First-principles data

* Ga2AlInS6 (Cm): PBE conduction-band effective mass 0.19 m_e
* NbO6Sr2Ti (P4/mmm), under biaxial strain of -1.5% in the (001) plane: PBEsol lattice parameter along the a axis 3.903 Å, lattice parameter c 7.980 Å, density ρ 5.628 g/cc, average nearest-neighbor distance 2.107 Å, shortest Sr nearest-neighbour distance 2.701 Å, longest Sr bond length in the first coordination shell 2.883 Å
* CdSe2Sn (P4/mmm), [001] axis strained by +2.4%, remaining dimensions unchanged: PBE (remark: doubtful) mean magnitude of the group velocity on the Fermi surface 6.534 10⁵ m/s
* AsNb2P (Imm2): PBE volume per atom 16.8 Å3/atom
* InTe, freestanding sheet: PBE IP 5.06 eV
* cubic Ba2BiO6Ta (Fm-3m), +1.5% [001] uniaxial strain: PBE volume per atom 16.5 Å3/atom
* GeSe, freestanding sheet, uniaxial strain of +3% parallel to the shortest primitive vector, no Poisson relaxation: PET-OMat-S (machine-learned potential) strain energy 4.687 meV atom⁻¹, σ2D (uniaxial, tensile positive) 1.125 N/m
* Ag3AsLi3P (P3m1), under 10 GPa pressure: PBEsol volume per atom 14.3 Å3/atom
* O4TiZr (I-4m2), under biaxial strain of +1% in the (001) plane: rigid-ion Morse (force field) volume per atom 13.1 Å3/atom
* MoTe2, freestanding sheet: PBE average nearest-neighbor distance 2.741 Å, thickness t measured between outermost atomic centres 4.127 Å, lattice parameter along the a axis 3.447 Å, b 6.367 Å, average Mo-site bond length (8 nearest neighbors) 2.797 Å
* Hg3SeTe5Zn3 (P3m1): r²SCAN lattice parameter along the a axis 4.420 Å, lattice parameter c 21.96 Å, density ρ 6.769 g/cc, average nearest-neighbor distance 2.677 Å, shortest Hg nearest-neighbour distance 2.665 Å, longest Hg bond length in the first coordination shell 2.809 Å
* AlGa5N6 (R3), [0001] axis strained by +1.6%, remaining dimensions unchanged: HSE06@PBE theoretical bandgap energy 3.14 eV
* Fe2O3S3Y2 (P-4m2): PBEsol formation energy per atom -1.59 eV/atom
* HfRuSe4 (P4/mmm): PW91 volume per atom 21.0 Å3/atom
* SSeZr, freestanding sheet: LDA (remark: doubtful) IP 5.86 eV
* GeSiSn2 (P-4m2): LDA volume per atom 26.9 Å3/atom
* Cd3SeTe2 (I-4m2), -2.4% uniaxial strain along [100]: PBEsol lattice parameter c 19.30 Å, density ρ 5.827 g/cc, average nearest-neighbor distance 2.725 Å, shortest Cd nearest-neighbour distance 2.658 Å, longest Cd bond length in the first coordination shell 2.793 Å, average transverse strain 0.837 %
* Cd4S3Se3Zn2 (P3m1): Stillinger-Weber (force field) B0 64 GPa
* Li4HgGeO4 (C2/m): PBEsol shortest Hg nearest-neighbour distance 2.006 Å, longest Hg bond length in the first coordination shell 2.006 Å
* O4TiV (Cm), +1% [010] uniaxial strain: PBE net magnetic moment μ 0.17 Bohr magnetons per atom
* O2Ti (P42/nmc): PBEsol+SOC minimum optical phonon frequency ω_min at the Γ point (imaginary modes negative) -99.23 cm-1
* Ni6O7Rb2 (Pnnm): PBE+U maximum spin magnetic moment on a single atom 1.770 μ_B
* cubic AlLaO3 (Pm-3m), +1% [110] uniaxial strain: PBEsol conduction-band effective mass 0.52 m_e
* HfN3Zr2 (I4/mmm): rSCAN (remark: doubtful: it includes the strain energy of another functional's geometry) formation energy per atom -2.01 eV/atom
* AlGa2InO6 (Cm): MACE-MPA-0 (machine-learned potential) polycrystalline shear modulus in the Voigt-Reuss-Hill approximation 63.13 GPa, Young's modulus (Voigt–Reuss–Hill average) 164.7 GPa, Hill-averaged Poisson ratio 0.305, longitudinal wave speed cL in a polycrystal 6.407 km/s, speed of sound (shear waves, polycrystal) 3.396 km/s, Debye temperature from elastic constants 501.4 K
* beta-Sn (I41/amd): MS2 DOS near EF (about ±0.2 eV) 0.492 states/eV per atom, mean magnitude of the group velocity on the Fermi surface 12.57 10⁵ m/s
* YInB2N4 (Cm), at 10 GPa: PBE volume per atom 10.3 Å3/atom
* AuCs2I6Tl (P4/mmm): PBE volume per atom 45.4 Å3/atom
* NaO3Br (P213): SevenNet-l3i5 (machine-learned potential) formation energy per atom -0.61 eV/atom [measured: formation enthalpy = -334.1 kJ/mol (298.15 K, National Bureau of Standards evaluation of thermochemical measurements)]
* AlBi2Ga (P3m1): LDA volume per atom 31.4 Å3/atom
* La2CdS4 (Fd-3m): PBE+D3(BJ) (remark: doubtful: it includes the strain energy of another functional's geometry) formation energy per atom -1.75 eV/atom
* AgF4OV (P21/c): PBE+U formation energy per atom -2.38 eV/atom